Simulation summary

- CsAlBiH [P3m1]: r²SCAN conduction-band effective mass 0.08 mₑ
- Pb₂MgCaBa₂ [P2₁/c], 2 + 2 superlattice: r²SCAN formation energy -0.69 eV atom⁻¹
- V4Mo2MnFe [Pmm2]: GGA-PBEsol N(E) within ~0.4 eV of E_F 0.742 states/eV per atom
- In₂Cd₂AgNaS₆ [Pc], 2 + 2 superlattice: GGA-PBEsol directional harmonic mean hole mass ⟨1/m_h*⟩⁻¹ 0.690 mₑ
- Al₃Ru₂ [I4/mmm]: HSE03 average volume per atom 13.4 Å³ per atom
- GaCoMnTi [F4̄3m]: GGA-PBEsol N(E) within ~0.4 eV of E_F 0.984 states/eV per atom, spin polarisation near the Fermi level -63.69 %, largest local magnetic moment (spin contribution) 0.892 Bohr magnetons
- chalcopyrite copper indium diselenide [I4̄2d]: PET-OMat-S (machine-learned potential) average volume per atom 25.4 Å³ per atom [measured: volume = 24.30 Å³/atom (293 K, diffraction)]
- In₄AuRh [P4/mmm]: HSE average volume per atom 22.3 Å³ per atom
- discandium carbide [P3̄m1]: HSEsol calculated energy band gap 0.00 eV
- BiHfSb [Pma2], 2 + 2 superlattice: PET-MAD-S 1.6 (machine-learned potential) average volume per atom 25.7 Å³ per atom
- WMoSn₂O₈ [Pmm2], 2 + 2 superlattice: r²SCAN mass per unit volume 7.497 g/cm³, mean nearest-neighbour (NN) spacing 2.010 Å, unit-cell edge length a 6.649 Å, b 6.651 Å, cell length c 6.462 Å, avg. distance from Mo to its 6 NNs 2.036 Å
- Ga2PSb [C2/m]: r²SCAN calculated energy band gap 0.00 eV
- CdHf₂C [Cmcm]: GGA-PBEsol N(E) within ~0.4 eV of E_F 0.384 states/eV per atom
- Cu₂Au [Cmcm]: GGA-PBEsol calculated energy band gap 0.00 eV
- Tb2CuInC [P4/mmm]: MVS N(E) within ~0.4 eV of E_F 1.146 states/eV per atom, spin polarisation near the Fermi level -46.62 %, largest local magnetic moment (spin contribution) 6.051 Bohr magnetons
- Ag₂Zn₂FeHf [Imm2], 1 + 1 superlattice: GGA-PBEsol magnetic moment per atom 0.29 μ_B/atom
- Sc₄CdMgO₂ [R3̄m], 1 + 1 superlattice: SevenNet-l3i5 (machine-learned potential) c44 50.28 GPa, polycrystalline Poisson's ratio ν (Hill average) 0.323, polycrystalline longitudinal sound velocity 6.657 km s⁻¹, shear sound speed (polycrystalline) 3.408 km s⁻¹, Θ_D (elastic) 441.4 K
- AlCdZnRh₄Ti [P4mm], 2 + 2 superlattice: r²SCAN mass per unit volume 9.626 g/cm³, mean nearest-neighbour (NN) spacing 2.631 Å, unit-cell edge length a 4.304 Å, cell length c 12.37 Å, avg. distance from Zn to its 8 NNs 2.612 Å, avg. distance from Cd to its 8 NNs 2.690 Å
- scandium antimonide [P6₃/mmc]: WC N(E) within ~0.4 eV of E_F 0.262 states/eV per atom
- scandium niobate [P2₁2₁2]: r²SCAN directional harmonic mean hole mass ⟨1/m_h*⟩⁻¹ 1.712 mₑ
- Sn₂AuPdCu₂ [P4/nmm], 2 + 2 superlattice: GGA-PBEsol average volume per atom 17.0 Å³ per atom
- GaZnLiRh [P1̄], 2 + 2 superlattice: r²SCAN N(E) within ~0.4 eV of E_F 0.258 states/eV per atom
- TaRhCu [I4mm]: PET-OMAD-S (machine-learned potential) formation energy -0.32 eV atom⁻¹
- MgBaPH [P3m1]: GGA-PBEsol c33 37.11 GPa, c44 39.30 GPa, polycrystalline Poisson's ratio ν (Hill average) 0.221, polycrystalline longitudinal sound velocity 4.580 km s⁻¹, shear sound speed (polycrystalline) 2.742 km s⁻¹, Θ_D (elastic) 331.0 K
- CuAgRbCsTe₂ [P6̄m2], 2 + 2 superlattice: PET-MAD-S 1.6 (machine-learned potential) formation energy -0.73 eV atom⁻¹
- GaInHf₄C₂ [R3̄m], 1 + 1 superlattice: vdW-DF-C09 (remark: doubtful: it includes the strain energy of another functional's geometry) formation energy -0.79 eV atom⁻¹
- Zr₂CN [Pmmn], 2 + 2 superlattice: r²SCAN N(E) within ~0.4 eV of E_F 0.217 states/eV per atom, Hill-averaged shear modulus G_H 182.8 GPa, VRH Young's modulus 439.7 GPa, polycrystalline Poisson's ratio ν (Hill average) 0.203, polycrystalline longitudinal sound velocity 8.446 km s⁻¹, shear sound speed (polycrystalline) 5.158 km s⁻¹
- CoSmGe [P4/nmm]: PBEsol+SOC magnetic moment per atom 2.00 μ_B/atom
- ZnIn2GeP4 [I-42m]: r2SCAN+rVV10 calculated energy band gap 1.25 eV
- tin antimonide [Pmma], 1 + 1 superlattice: GGA-PBEsol N(E) within ~0.4 eV of E_F 0.469 states/eV per atom
- AgCuBa₂Sb₂ [P3̄m1], 2 + 2 superlattice: PET-OMat-S (machine-learned potential) bulk modulus 41 GPa
- CrHfTaC3 [Imm2]: GGA-PBEsol formation energy -0.45 eV atom⁻¹